Simulation summary

At the PBEsol level, pyrophanite (MnTiO3) (space group R-3) shows a net magnetization of 0.00 Bohr magnetons per atom.

At the LDA level, MoCo2 (space group Fd-3m, cubic) (+1.5% uniaxial strain parallel to [001]) shows a net magnetization of 0.00 Bohr magnetons per atom.

According to r2SCAN, SrCa3Cr4O12 (space group Pm) has a net magnetization of 0.00 Bohr magnetons per atom.

At the optB88-vdW level, L10 NiFe (space group P4/mmm, tetragonal) shows a net magnetization of 1.56 Bohr magnetons per atom. Experiment gives Fe0.5Ni0.5 (alloy, Fm-3m) a saturation moment per atom of 1.65 μB (magnetisation).

According to HSE06, Bi2FeAlO6 (space group R3, rhombohedral) (+2.4% isotropic strain within the (11-20) plane) has a net magnetization of 0.50 Bohr magnetons per atom.

At the PBE+U level, rutile-type manganous fluoride (+2.4% isotropic strain within the (001) plane) (remark: not the ground state) shows a net magnetization of 1.67 Bohr magnetons per atom.

At the PBEsol level, half-Heusler DyPtBi shows a net magnetization of 1.62 Bohr magnetons per atom.

At the PBE level, Mn6ZnGeC2 (space group P4/mmm, tetragonal) (+1.5% axial strain along [001] at fixed cross-section) shows a net magnetization of 0.80 Bohr magnetons per atom.

At the vdW-DF-C09 level, HfVTi2O8 (space group Cmmm, orthorhombic) (-1.6% uniaxial strain parallel to [100]) shows a net magnetization of 0.08 Bohr magnetons per atom.

According to PBE, Fe5Ni (space group Cmmm, orthorhombic) (+0.75% isotropic strain within the (001) plane) has a net magnetization of 2.30 Bohr magnetons per atom.

According to PBE+U, ordered Na0.25Li0.75FeO2 (space group P-1, triclinic) has a net magnetization of 0.00 Bohr magnetons per atom.

At the PBEsol level, Ba2TiVS6 (space group P-3m1) (+2% biaxial strain in the (0001) plane) shows a net magnetization of 0.02 Bohr magnetons per atom.

According to LDA (VWN), Fe (space group I4/mmm) has a net magnetization of 0.00 Bohr magnetons per atom. Measurements on Fe (bct, I4/mmm) find a saturation moment per atom of 2.2 μB (40 K, 0.8 nm film on MgO(001), Au capped, polarised neutron reflection).

At the PBE level, ReRu2Si (space group Fm-3m, cubic) (at the lattice parameters of CrRu2Si) shows a net magnetization of 0.27 Bohr magnetons per atom.

According to PBEsol, CoAg2Cu (space group Pmm2, orthorhombic) (under biaxial strain of +3% in the (001) plane, other dimensions fixed) has a net magnetization of 0.41 Bohr magnetons per atom.

At the PBEsol level, Hf3VCN3 (space group Amm2, orthorhombic) shows a net magnetization of 0.09 Bohr magnetons per atom.

At the PBEsol level, ordered Hf0.5Ti0.5VO4 (space group Pm, monoclinic) (+1.6% isotropic strain within the (010) plane) shows a net magnetization of 0.17 Bohr magnetons per atom.

At the PBE+U level, Cu2FeF6 (space group P42/mnm, tetragonal) shows a net magnetization of 0.67 Bohr magnetons per atom.

According to r2SCAN, Rb2Bi2Mn2O7 (space group P-3m1) has a net magnetization of 0.61 Bohr magnetons per atom.

According to PBEsol, MgSn2CoO4 (space group Pm, monoclinic) has a net magnetization of 0.00 Bohr magnetons per atom.

At the PBE level, Co8Zn5B4 (space group Cmmm, orthorhombic) shows a net magnetization of 0.00 Bohr magnetons per atom.

According to PBEsol, Co2HgCd (space group Fm-3m) (remark: not the ground state) has a net magnetization of 0.00 Bohr magnetons per atom.

At the PBE+D3(BJ) level, ordered VW0.5Mo0.5S4 (space group P-6m2, hexagonal) (+1% uniaxial strain parallel to [1-100]) shows a net magnetization of 0.13 Bohr magnetons per atom.

At the PBEsol level, MnIn2TiO6 (space group P-6m2) (on the lattice of CoIn2TiO6) shows a net magnetization of 0.35 Bohr magnetons per atom.